DFT results

3R-S$_{2}$Ta (R3m), two-dimensional crystal, 1 ML by DFT (PBE) -> workfunction 5.95 eV [experiment: S2Ta (P63/mmc): work function 5.6 eV]
hcp Sc(10-10) slab (P6$_{3}$/mmc), 14.4 Å thick by DFT (PBEsol) -> workfunction 3.57 eV [experiment: Sc (hcp, P63/mmc): work function 3.5 eV]
NiTi, (010) film, about 10 Å thick, with Pt for the outermost Ni by DFT (PBEsol) -> workfunction 4.71 eV
BiHfPt(110) slab (I4mm), 7.2 Å thick by DFT (PBE) -> workfunction 3.90 eV
CoAl4 (I4/m), (001) surface, 3.8 Å film by DFT (LDA) -> workfunction 4.14 eV
MnP-type GeNi(100) slab, 8.0 Å thick by DFT (PBE) -> workfunction 4.62 eV
AlNbRu$_{2}$(110) slab (P4/mmm), 6.5 Å thick by MS2 -> workfunction 4.69 eV
Cu, thin film exposing the (0001) face, thickness t ≈ 13 Å by SCAN -> workfunction 4.83 eV
1T-LiS$_{2}$Ti(10-10) slab, 5.9 Å thick by DFT (PBE) -> workfunction 4.68 eV
SiV(010) slab (Amm2), 10.5 Å thick by revPBE -> workfunction 3.96 eV
V(110) slab (Im-3m), 8.4 Å thick by DFT (PBEsol) -> workfunction 4.90 eV [experiment: V (bcc, Im-3m): work function 4.3 eV (photoelectric emission)]
rock-salt AlN(110) slab, 4.3 Å thick by PBE+D4 -> workfunction 4.49 eV [experiment: AlN (P63mc): work function 4.7 eV]
TaWC (P3m1), (11-20) surface, 7.7 Å film by r2SCAN+rVV10 -> workfunction 4.02 eV
CdS$_{3}$Si (P3m1), two-dimensional crystal, 2 monolayers by DFT (LDA) (remark: doubtful) -> workfunction 5.13 eV
PdRu$_{3}$(111) slab (Pm-3m), 4.4 Å thick by DFT (PBEsol) -> workfunction 5.26 eV
AuPtTi$_{2}$(110) slab (P4/mmm), 8.0 Å thick by DFT (PBEsol) -> workfunction 4.22 eV
MoPt2-type Pt$_{2}$V(001) slab, 12.6 Å thick by DFT (PBE) -> workfunction 5.21 eV
AlSb, thin film exposing the (110) face, approx. thickness 8 Å, As instead of the outermost Sb by PBEsol+D3(BJ) -> workfunction 4.90 eV
B20 MnSi(001) slab (P2$_{1}$3), 8.9 Å thick by AM05 -> workfunction 4.11 eV
MoSi2-type AlAu$_{2}$(001) slab (I4/mmm), 17.4 Å thick by DFT (PBEsol) -> workfunction 4.96 eV
InScSe$_{3}$ (P3m1), two-dimensional crystal, 2 monolayers by DFT (LDA) (remark: doubtful: the k-mesh, or the interpolation on it, may be too coarse) -> workfunction 3.89 eV
Ag$_{2}$CuIn(11-20) slab (P3m1), 6.0 Å thick by DFT (PBEsol) -> workfunction 4.34 eV
CoFePt(100) slab (Imm2), 6.6 Å thick by DFT (PBEsol) -> workfunction 4.62 eV
Zr2Sn2SSe7 (Cm), sheet, 2 layers by DFT (LDA) -> workfunction 6.10 eV